## Zr₂Ni₁₂Si₇ (P3̄), germanium-on-silicon substitution (6-fold site), 1 of 14 replaced
r²SCAN results
unit-cell edge length a: 9.165 Å
lattice constant c: 3.546 Å
average distance from the dopant site to its 6 nearest neighbors: 2.322 Å
atomic volume change ΔΩ/Ω_0: 0.509 %

## YRhAl₄Ge₂ (R3̄m)
r²SCAN results
unit-cell edge length a: 4.096 Å
lattice constant c: 31.60 Å
theoretical density: 4.830 g/cm3
avg. NN distance r_NN: 2.576 Å
shortest nearest-neighbor distance: 2.504 Å

## hexagonal gadolinium oxide, erbium-on-gadolinium substitution, 1 of 12 replaced
GGA-PBEsol results
unit-cell edge length a: 3.696 Å
lattice constant c: 5.825 Å
average distance from the dopant site to its 7 nearest neighbors: 2.361 Å
atomic volume change ΔΩ/Ω_0: -0.520 %

## CsGeBiBr6 (P312), Sb substituting for Bi, 16.7% Sb
HSE results
unit-cell edge length a: 7.358 Å
lattice constant c: 8.173 Å
average distance from the dopant site to its 6 nearest neighbors: 2.817 Å
atomic volume change ΔΩ/Ω_0: -0.371 %

## RuCo₂Ni₂Al₅ (Cm)
GGA-PBEsol results
unit-cell edge length a: 7.041 Å
length of lattice vector b: 4.066 Å
lattice constant c: 8.632 Å

## Fe₂AlGe (P4/mmm)
GGA-PBEsol results
unit-cell edge length a: 3.990 Å
lattice constant c: 2.847 Å

## Ag₂InGaO₄ (P3̄m1), phosphorus-on-oxygen substitution (next to 1 Ag and 3 Ga), 1 of 16 replaced
r²SCAN results
unit-cell edge length a: 3.172 Å
lattice constant c: 12.80 Å
average distance from the dopant site to its 4 nearest neighbors: 2.317 Å
atomic volume change ΔΩ/Ω_0: 4.135 %

## La₃Ir (Pnma)
r²SCAN results
unit-cell edge length a: 7.366 Å
length of lattice vector b: 10.21 Å
lattice constant c: 6.698 Å
theoretical density: 8.026 g/cm3
avg. NN distance r_NN: 2.869 Å
shortest nearest-neighbor distance: 2.830 Å

## Ge₂As₂Te₅ (P3̄m1), gold-on-germanium substitution, 1 of 8 replaced
r²SCAN+rVV10 results
unit-cell edge length a: 4.102 Å
lattice constant c: 16.59 Å
average distance from the dopant site to its 6 nearest neighbors: 2.908 Å
atomic volume change ΔΩ/Ω_0: -2.252 %

## hexagonal close-packed aluminum, lead on a lattice site, 1 of 48 replaced
r²SCAN results
unit-cell edge length a: 2.835 Å
lattice constant c: 4.711 Å
average distance from the dopant site to its 12 nearest neighbors: 2.967 Å
atomic volume change ΔΩ/Ω_0: 2.387 %

## C₆NH₆Br₃ (P2₁/m), iodine-on-bromine substitution (site 1 of 3), 1 of 6 replaced
r²SCAN+D3(BJ) results
unit-cell edge length a: 8.420 Å
length of lattice vector b: 6.528 Å
lattice constant c: 8.507 Å
mean nearest-neighbor distance d_NN of the dopant site: 2.100 Å
atomic volume change ΔΩ/Ω_0: 2.191 %

## SrPd₃Au₂ (P6/mmm), barium-on-strontium substitution, 1 of 6 replaced
r²SCAN results
unit-cell edge length a: 5.551 Å
lattice constant c: 4.454 Å
average distance from the dopant site to its 18 nearest neighbors: 3.463 Å
atomic volume change ΔΩ/Ω_0: 0.759 %

## Co₂Pt₂Ni₃ (C2/m)
r²SCAN results
unit-cell edge length a: 8.091 Å
length of lattice vector b: 3.655 Å
lattice constant c: 5.832 Å

## MoAl (Fd3̄m), germanium-on-aluminum substitution, 1 of 16 replaced
r²SCAN results
unit-cell edge length a: 6.198 Å
average distance from the dopant site to its 8 nearest neighbors: 2.695 Å
atomic volume change ΔΩ/Ω_0: -0.047 %

## KNaPdS₂ (Cmc2₁)
HSE results
unit-cell edge length a: 3.600 Å
length of lattice vector b: 11.17 Å
lattice constant c: 11.19 Å
theoretical density: 3.433 g/cm3
avg. NN distance r_NN: 2.628 Å
shortest nearest-neighbor distance: 2.363 Å

## Nb₃VGa₂C₂ (P3m1)
r²SCAN results
unit-cell edge length a: 3.091 Å
lattice constant c: 13.36 Å

## SrPdIn (Pnma), Cd substituting for Pd, 1 in 8
r²SCAN results
unit-cell edge length a: 7.665 Å
length of lattice vector b: 4.629 Å
lattice constant c: 8.594 Å
average distance from the dopant site to its 9 nearest neighbors: 3.182 Å
atomic volume change ΔΩ/Ω_0: 2.025 %

## C54-titanium disilicide, cadmium-on-silicon substitution, 6.25% Cd doping
r²SCAN results
unit-cell edge length a: 4.836 Å
length of lattice vector b: 8.309 Å
lattice constant c: 8.609 Å
average distance from the dopant site to its 10 nearest neighbors: 2.762 Å
atomic volume change ΔΩ/Ω_0: 3.212 %

## Co₂₁Ga₂B₆ (Fm3̄m), carbon-on-boron substitution, 1 of 6 replaced
r²SCAN results
unit-cell edge length a: 10.39 Å
average distance from the dopant site to its 8 nearest neighbors: 2.038 Å
atomic volume change ΔΩ/Ω_0: -0.175 %

## Y₃ZnGa₃Ge₂ (P31m)
r²SCAN results
unit-cell edge length a: 7.104 Å
lattice constant c: 4.114 Å

## orthorhombic silicon diselenide
r²SCAN+D3(BJ) results
unit-cell edge length a: 5.940 Å
length of lattice vector b: 9.697 Å
lattice constant c: 5.840 Å
experimental value: a = 6.003 Å (quoted from Pearson's Handbook, on the paper's own axes)

## B2 RuAl (Pm-3m)
r²SCAN results
unit-cell edge length a: 2.983 Å
experimental value: a = 2.992 Å (diffraction)

## Pb7S3Se4 (Cm), P substituting for S (site 2 of 3), 1 in 9
r²SCAN results
unit-cell edge length a: 7.418 Å
length of lattice vector b: 4.284 Å
lattice constant c: 24.86 Å
average distance from the dopant site to its 6 nearest neighbors: 2.915 Å
atomic volume change ΔΩ/Ω_0: -0.558 %

## CuAl7 (P4/mmm)
r²SCAN results
unit-cell edge length a: 3.945 Å
lattice constant c: 7.857 Å

## SnPtS3Se (Cm), Bi substituting for Pt, 1 in 6
r²SCAN+D3(BJ) results
unit-cell edge length a: 13.23 Å
length of lattice vector b: 3.663 Å
lattice constant c: 6.332 Å
average distance from the dopant site to its 6 nearest neighbors: 2.739 Å
atomic volume change ΔΩ/Ω_0: 2.118 %

## MgCdZn₂Te₄ (I4̄), vanadium-on-zinc substitution (site 1 of 2), 1 of 8 replaced
r²SCAN results
unit-cell edge length a: 6.360 Å
lattice constant c: 12.51 Å
average distance from the dopant site to its 4 nearest neighbors: 2.719 Å
atomic volume change ΔΩ/Ω_0: 0.649 %

## K₄ZnBi₂ (C222₁), tellurium-on-bismuth substitution, 1 of 8 replaced
r²SCAN results
unit-cell edge length a: 6.375 Å
length of lattice vector b: 10.44 Å
lattice constant c: 17.32 Å
mean nearest-neighbor distance d_NN of the dopant site: 2.709 Å
atomic volume change ΔΩ/Ω_0: -0.086 %

## LaAg9Zn3 (P-1)
r²SCAN results
unit-cell edge length a: 5.265 Å
length of lattice vector b: 7.033 Å
lattice constant c: 7.220 Å

## lithium orthoniobate (I4/mmm)
HSE results
unit-cell edge length a: 4.088 Å
lattice constant c: 8.525 Å
theoretical density: 4.144 g/cm3
avg. NN distance r_NN: 1.991 Å
shortest nearest-neighbor distance: 1.895 Å

## HfSnPt2Se8 (P2/m)
r²SCAN+rVV10 results
unit-cell edge length a: 6.391 Å
length of lattice vector b: 3.763 Å
lattice constant c: 11.84 Å

## MgPtIn₄ (I4/mcm), nickel-on-platinum substitution, 1 of 4 replaced
r²SCAN results
unit-cell edge length a: 6.904 Å
lattice constant c: 11.03 Å
average distance from the dopant site to its 10 nearest neighbors: 2.810 Å
atomic volume change ΔΩ/Ω_0: -1.026 %

## Sc₈C₂N₃ (C2/m), silicon-on-carbon substitution, 1 of 4 replaced
r²SCAN results
unit-cell edge length a: 11.52 Å
length of lattice vector b: 6.638 Å
lattice constant c: 5.679 Å
average distance from the dopant site to its 6 nearest neighbors: 2.495 Å
atomic volume change ΔΩ/Ω_0: 4.596 %